Calculated properties

Na2LaSbTe4 (P2/m)
functional: r²SCAN+D3(BJ)-ATM
remark: doubtful: it includes the strain energy of another functional's geometry
ΔHf: -1.08 eV per atom

TaRhRu₂ (I4̄m2)
functional: GGA-PBEsol
bulk modulus B: 299 GPa

TiPt₂Se₅Te (Cm), at 6 GPa
functional: r²SCAN+D3(BJ)
longest Te–neighbour distance in the first coordination sphere: 2.831 Å
volume change: -11.10 %

SrCaRhGa (R3m)
functional: MS-B86bl
remark: doubtful: it includes the strain energy of another functional's geometry
ΔHf: -0.47 eV per atom

ScAl₂N₃ (I4̄m2)
functional: GGA-PBEsol
mean atomic volume: 11.7 Å³ per atom

CaSc2ZrO6 (R3)
functional: MACE-MPA-0+D3(BJ) (machine-learned potential)
mean atomic volume: 12.6 Å³ per atom

Rb₂AgAlI₆ (Fm3̄m)
functional: GGA-PBEsol
minimum optical phonon frequency ω_min at the Γ point (imaginary modes negative): -33.95 1/cm

dinickel boride (I4/mcm), at 6 GPa
functional: r²SCAN
mean atomic volume: 8.4 Å³ per atom
measured: Ni2B (I4/mcm) at ambient pressure: volume = 8.82 Å³/atom (diffraction)